First-principles data

SrRuZnP2 in P4/nmm | DFT (r2SCAN) | B0: 79 GPa
NaCoPO4 in Aem2 | DFT (PBE) | V/N: 14.2 A^3/atom [experiment: NaCoPO4 (P21/c): volume 13.75 Å³/atom (150 K, diffraction)]